When unstrained ScN (rock-salt, Fm-3m) is measured, the smallest direct gap is 2.1 eV. Within AM05, layered hexagonal scandium mononitride (uniaxial [0001] strain of -1%) is found to have a calculated smallest direct gap of 1.056 eV.

CdSn₃S₃Te in Pmm2 was studied in r²SCAN (remark: doubtful), where its density of states within about 0.2 eV of the Fermi level equals 0.078 states/eV per atom.

Within PBE, SiIn in F-43m is found to have a formation energy of 0.48 eV/atom.

NbMoSe₄ in P6̄m2 was studied in LDA, where its density of states within about 0.2 eV of the Fermi level equals 0.466 states/eV per atom.

PtPdNi2 in I-4m2 was studied in PET-OMat-S (machine-learned potential), where its lowest optical phonon at the zone centre (negative if imaginary) equals 140.3 cm⁻¹.

Within PBE, LuAg2GaO4 in C2/m is found to have a volume of 14.2 Å³/atom.

Within PET-OMAD-S (machine-learned potential), MgZnW₂O₈ in P2 is found to have a lowest optical phonon at the zone centre (negative if imaginary) of 91.16 cm⁻¹.

Within PBE, a sheet of NbReS4 is found to have a mean distance to the nearest neighbour of 2.410 Å, a height between the outermost atoms of 3.197 Å, a lattice constant a of 3.211 Å, a lattice constant b of 5.565 Å and a mean distance from the Re site to its 6 nearest neighbours of 2.404 Å.

Experimentally, BN (hexagonal (layered), P63/mmc) has a smallest direct gap of 6.42 eV (film, 300 K, photocurrent excitation spectroscopy). h-BN in P63/mmc (-3% uniaxial strain along [1-100], other dimensions held) was studied in GW (G0W0 from PBE), where its calculated smallest direct gap equals 5.284 eV.

Sn₂ZrTiO₆ in Amm2 (with the lattice vectors of Pb₂ZrTiO₆) was studied in PBE, where its mean distance to the nearest neighbour equals 2.005 Å and its mean distance from the Sn site to its 8 nearest neighbours equals 2.689 Å.

Ag6ZnSn in Pmm2 was studied in r²SCAN, where its calculated band gap equals 0.00 eV.

Pt₃Se₄S₂ in R3 (biaxially strained by +1% in the (0001) plane) was studied in PBE+D3(BJ), where its energy relative to the unstrained cell equals 2.469 meV/atom and its mean in-plane stress, positive in tension equals 2.016 GPa.

GeSiCSn in P3m1 (at 8 GPa) was studied in PBE (remark: doubtful: the average over energy may be far from the value at the Fermi level itself, and can even change the other way), where its density of states within about 0.4 eV of the Fermi level equals 0.197 states/eV per atom.

An isolated sheet of VSnS₄ was studied in PBE, where its work function equals 5.92 eV.

Within PBE, TiSi₂O₆ in C222 (+2.4% biaxial strain parallel to (100), zero out-of-plane strain) is found to have a hole mass (harmonic mean over directions) of 2.197 m_e.

Within SevenNet-0 (machine-learned potential), MgCdZn₂O₄ in P3m1 (ordered P3m1 structure with 20% unlike-atom pairs) is found to have a formation energy of -1.63 eV/atom.

Ge4SSe2Te in Pm (+4.5% uniaxial strain along [001]) was studied in rev-vdW-DF2, where its electron effective mass equals 0.28 m_e.

Within HSE06@PBE, cubic perovskite lead zirconium oxide (optimized from Pm-3m input geometry) is found to have a calculated band gap of 3.50 eV.

TiNbVN₃ in P6̄m2 (ordered P6̄m2 structure with 0% unlike-atom pairs) was studied in PBEsol (remark: doubtful: it includes the strain energy of another functional's geometry), where its formation energy equals -1.37 eV/atom.

Within PET-OMat-S (machine-learned potential), In₃BP₄ in P4̄3m is found to have a bulk modulus of 74 GPa.

Within MACE-MPA-0 (machine-learned potential), ScInO₃ in R3c (biaxially strained by +1% in the (101̄0) plane) is found to have a lowest optical phonon at the zone centre (negative if imaginary) of 131.3 cm⁻¹.

Within LDA, Ga4P3As in Pmm2 is found to have a density of 4.588 g/cm³, a mean distance to the nearest neighbour of 2.346 Å, a lattice constant a of 3.855 Å, a lattice constant b of 7.711 Å, a lattice constant c of 5.439 Å and a mean distance from the Ga site to its 4 nearest neighbours of 2.359 Å.

Within PBE, Ta2WOs in Fm-3m is found to have a volume of 16.5 Å³/atom.

Within SevenNet-l3i5 (machine-learned potential), In₂Ga₃AlN₆ in Cm is found to have a formation energy of -0.42 eV/atom.